First-principles data

At the r²SCAN+D3(BJ) level, W2Ta2S3Se5 (Cm, no. 8) shows a formation energy per atom of -0.89 eV per atom. At the HISS level, a neutral platinum-on-zinc antisite in AlZn2Pt (P6_3/mmc, no. 194) (32-atom host supercell) shows an average DOS within approximately ±0.4 eV of the Fermi level of 0.206 states/eV per atom. At the r²SCAN+D3(BJ)-ATM level, Cu2LaMg6 (P4/mmm, no. 123) shows an average DOS within approximately ±0.4 eV of the Fermi level of 0.518 states/eV per atom. According to r2SCAN, a slab model of the (10-10) surface of In6MgCa2 (slab thickness of about 11 Å, indexed in the ordered cell, In atoms nearest the surface replaced with Al) has an average DOS within approximately ±0.2 eV of the Fermi level of 0.360 states/eV per atom. At the HSE06 level, a neutral vacancy on the oxygen sublattice (site 12 of 12) in Al5Ga5CdO16 (Cm, no. 8) (27-atom host supercell) shows a calculated max. energy gap near EF of 3.001 eV and a calculated HOMO-LUMO energy gap ΔEHL of 3.001 eV. At the HSE06 level, Pt3NiRh4Ge4 (P-43m, no. 215) shows a V/N of 15.4 A^3/atom. At the PBEsol level, SnPt4Zr4GeSi2 (Pm, no. 6) (remark: doubtful) shows an average electronic part of the relative permittivity of 16.74 and a directionally averaged long-wavelength refractive index of 4.092. At the vdW-DF3-opt1 level, AgCdY10 (I4/mmm, no. 139) shows a formation energy per atom of -0.10 eV per atom. At the r2SCAN level, Zr3NbFe4P4 (Pm) shows a mean bond length at the Zr site for 16-fold coordination of 2.917 Å and a mean bond length at the Nb site for 16-fold coordination of 2.893 Å. According to EAM (force field), MoW4Ta (P2_1/m, no. 11) has a V/N of 16.1 A^3/atom. At the PBEsol level, a neutral interstitial hydrogen atom in WZn2MgO6 (R3, no. 146) (40-site supercell, all Δμ = 0 relative to the elemental phases) shows a defect formation energy of 0.64 eV. At the BEEF-vdW level, a lead substitutional on palladium (site 3 of 3) in Pd3HfTe7Se (P3m1, no. 156) (site fraction 1/9) shows an average DOS within approximately ±0.4 eV of the Fermi level of 0.430 states/eV per atom. At the vdW-DF2 level, wolframite-type gallium tantalate shows a calculated max. energy gap near EF of 3.473 eV and a calculated HOMO-LUMO energy gap ΔEHL of 3.473 eV. Experiment gives it a band gap of 4.61 eV (powder, diffuse reflectance). According to PET-OMat-S (machine-learned potential), Ni3InAl2 (P4/mmm) has a V/N of 13.2 A^3/atom. At the HSE06 level, a neutral vacancy on the palladium sublattice (next to 6 Ni, 2 Pd and 4 Sn) in Sn2Ni3Pd3 (Pmmm, no. 47) (32-atom host supercell) shows an average DOS within approximately ±0.4 eV of the Fermi level of 0.387 states/eV per atom. According to optPBE-vdW, the (1 0 0) facet of CrMoNb6 (I4/mmm, no. 139) (11.3 Å slab) has a calculated bandgap of 0.00 eV.